- pyrite-type PdSe2, (110) biaxial strain, ε = +1.5%: DFT-LDA volume 19.1 Å³/atom; vs expt.: unstrained PdSe2 (Pbca): volume = 21.20 Å³/atom (diffraction)
- Co4 Ge1 Si3 [R3], [0001] axis strained uniaxially by +1%: GGA-PBEsol volume 11.0 Å³/atom
- C3 Ta2 V1 [P-3m1]: GGA-PBE volume 10.5 Å³/atom
- Pt1 S4 Sn1 [P2/m]: PET-OMat-S+D3(BJ) (machine-learned potential) volume 19.8 Å³/atom